{"compound": "Ba4 Ga1 O1", "space_group": "#31", "method": "DFT (PBEsol)", "atomic volume [Å^3/atom]": 38}
{"compound": "Al1 Pd1", "space_group": "#198", "system": "zinc incorporated on the palladium sublattice (ZnPd), site fraction 1/16", "method": "DFT (PBEsol)", "remark": "doubtful", "energy of substitution [eV]": 1.4}
{"compound": "Ag2 Ba1 Sb2", "space_group": "#129", "method": "hybrid DFT (HSE06)", "remark": "doubtful: it includes the strain energy of another functional's geometry", "ΔEf [eV per atom]": -0.6}
{"compound": "Fe1 O6 Pb2 Ta1 (100) surface", "space_group": "#87", "system": "thickness t = 8.4 Å", "method": "r2SCAN+rVV10", "remark": "not the ground state", "largest on-site spin moment [μB]": 4.039}
{"compound": "ordered ZrSe₁.₅Te₀.₅", "space_group": "#9", "system": "freestanding sheet, 1-layer", "method": "HSE06+D3", "mean nearest-neighbor separation [Å]": 2.713, "thickness excluding van der Waals radii [Å]": 3.389, "unit cell dimension a [Å]": 6.639, "cell length b [Å]": 7.668}
{"compound": "Ba1 Ca1 In1 Zn1", "space_group": "#216", "system": "zirconium incorporated on the calcium sublattice (ZrCa), site fraction 1/8", "method": "rev-vdW-DF2", "remark": "doubtful: it includes the strain energy of another functional's geometry", "energy of substitution [eV]": 1.4}
{"compound": "La1 Mg1 Y1", "space_group": "#107", "method": "DFT-LDA", "density of states N(E) averaged over approximately EF ± 0.4 eV [states/eV per atom]": 1.266}
{"compound": "In3 S2 Se2", "space_group": "#74", "method": "hybrid DFT (HSE06)", "ΔEf [eV per atom]": -0.6}
{"compound": "Al1 As1", "space_group": "#136", "system": "germanium incorporated on the arsenic sublattice (GeAs), site fraction 1/16", "method": "PET-MAD-S 1.6 (machine-learned potential)", "energy of substitution [eV]": 2.0}
{"compound": "Pt1 Sn1 Y1 (101̄0) surface", "space_group": "#189", "system": "thickness t = 12.9 Å", "method": "DFT-LDA", "remark": "doubtful: it includes the strain energy of another functional's geometry", "surface energy per unit area [J m-2]": 1.5}
{"compound": "N1 Ta1 Ti3", "space_group": "#221", "system": "neutral vacancy on the nitrogen sublattice (VN), 40-site supercell, all Δμ = 0 relative to the elemental phases", "method": "hybrid DFT (HSE06)", "remark": "doubtful: it includes the strain energy of another functional's geometry", "E_f [eV]": 4.5}
{"compound": "Cu2 Mo1 Ti3", "space_group": "#123", "method": "DFT (PBEsol)", "unit cell dimension a [Å]": 3.143, "lattice constant c [Å]": 8.780, "crystal density [g/cm^3]": 7.020, "mean nearest-neighbor separation [Å]": 2.638, "mean nearest-neighbour (NN) distance of molybdenum for a coordination number of 8 [Å]": 2.651}
{"compound": "AlSb", "space_group": "F-43m", "experimental value": "static permittivity 11 (zincblende)", "method": "DFT (PBEsol)", "remark": "doubtful", "total (electronic + ionic) dielectric constant": 13}
{"compound": "Ag2 Al3 Au1 La12 Zn6", "space_group": "#12", "method": "DFT (PBEsol)", "density of states N(E) averaged over approximately EF ± 0.4 eV [states/eV per atom]": 0.903, "E_mix (ref. La₄AgZn₂Al and La₄AuZn₂Al, both C2/m) [meV/atom]": -0.815}
{"compound": "Ag1 Co3 Nb2 (010) surface", "space_group": "#40", "system": "thickness t = 12.4 Å", "method": "DFT (r2SCAN)", "mean nearest-neighbor separation [Å]": 2.417, "film thickness measured between the outermost atomic centers [Å]": 11.18, "shortest interatomic distance [Å]": 2.304}
{"compound": "Hf2TaS4Se2", "space_group": "P3m1", "system": "neutral S vacancy (site 2 of 4), 36-atom cell", "method": "r2SCAN+rVV10", "remark": "doubtful: the average over energy may be far from the value at the Fermi level itself, and can even change the other way", "density of states N(E) averaged over approximately EF ± 0.4 eV [states/eV per atom]": 0.213}
{"compound": "MgZr4Cu", "space_group": "P4/mmm", "system": "(101) surface, 12.1 Å film", "method": "DFT (PBEsol)", "surface energy per unit area [J m-2]": 1.9}
{"compound": "Al1 Y4 Zn3", "space_group": "#47", "system": "neutral carbon interstitial defect (Cᵢ), periodic cell with 32 atoms", "method": "SG4", "density of states N(E) averaged over approximately EF ± 0.4 eV [states/eV per atom]": 0.779}
{"compound": "Mn5 Nb4 Zr1", "space_group": "#123", "method": "DFT (PBEsol)", "bulk modulus [GPa]": 221}
{"compound": "Ag3 Cu7", "space_group": "#166", "system": "manganese incorporated on the copper sublattice (MnCu) (site 1 of 4), 14.3% Mn doping", "method": "r2SCAN+rVV10", "density of states N(E) averaged over approximately EF ± 0.4 eV [states/eV per atom]": 0.337, "spin polarization P close to the Fermi level [%]": -16.11, "total spin moment per cell [μB]": 3.964, "largest on-site spin moment [μB]": 3.825}
{"compound": "Br6 Ca1 Na2 Sn1", "space_group": "#146", "system": "neutral vacancy on the sodium sublattice (VNa) (site 1 of 2), 30-site supercell, all Δμ = 0 relative to the elemental phases", "method": "hybrid DFT (HSE06)", "remark": "doubtful: it includes the strain energy of another functional's geometry", "E_f [eV]": 3.6}
{"compound": "Ga1 La4 Sb1", "space_group": "#15", "method": "hybrid DFT (HSE06)", "density of states N(E) averaged over approximately EF ± 0.4 eV [states/eV per atom]": 0.825}
{"compound": "thortveitite-type Ca₂As₂O₇ (110) surface", "space_group": "#12", "system": "thickness t = 5.5 Å", "method": "DFT (r2SCAN)", "remark": "doubtful: the cells may differ in a second way, such as a distortion that only some of them made, so their differences needn't come from the stated change", "valence band maximum below the vacuum level [eV]": 7.0}
{"compound": "ordered In₀.₅Al₀.₅As", "space_group": "#38", "system": "tin incorporated on the indium sublattice (SnIn) (8-fold site), site fraction 1/12", "method": "WC", "density of states N(E) averaged over approximately EF ± 0.4 eV [states/eV per atom]": 0.342}
{"compound": "Ba3 Pd4 Zn4", "space_group": "#217", "method": "DFT (PBEsol)", "lowest zone-center optical phonon frequency (negative if imaginary) [1/cm]": 52.78}
{"compound": "gamma-GaSe", "experimental value": "band gap 2.0 eV", "method": "DD-RSH-CAM", "calculated largest energy gap near the Fermi level [eV]": 2.129, "calculated occupied-unoccupied gap [eV]": 2.129}
{"compound": "Mg2AgGaSe4", "space_group": "I-42m", "system": "(100) surface, 8.9 Å film", "method": "DFT (r2SCAN)", "valence band maximum below the vacuum level [eV]": 6.1}
{"compound": "In1 N1 Y2", "space_group": "#166", "method": "rev-vdW-DF2", "density of states N(E) averaged over approximately EF ± 0.4 eV [states/eV per atom]": 0.556}
{"compound": "C2 N3 Ta4 W1", "space_group": "#156", "system": "neutral vacancy on the tantalum sublattice (VTa) (site 2 of 4), 40-site supercell, all Δμ = 0 relative to the elemental phases", "method": "DFT (PBEsol)", "E_f [eV]": 4.4}
{"compound": "K2 Pd3 Te4 (001) surface", "space_group": "#69", "system": "thickness t = 6.7 Å", "method": "hybrid DFT (HSE06)", "calculated band-gap energy [eV]": 1.2}
{"compound": "B2 Cr2 Ni1", "space_group": "#127", "system": "carbon incorporated on the boron sublattice (CB), site fraction 1/16", "method": "r2SCAN-L", "remark": "doubtful: it includes the strain energy of another functional's geometry", "energy of substitution [eV]": 1.3}
{"compound": "Hf5Ga2Sb", "space_group": "Fmmm", "system": "neutral Sb-on-Ga antisite, 32-atom cell", "method": "hybrid DFT (HSE06)", "density of states N(E) averaged over approximately EF ± 0.4 eV [states/eV per atom]": 0.695}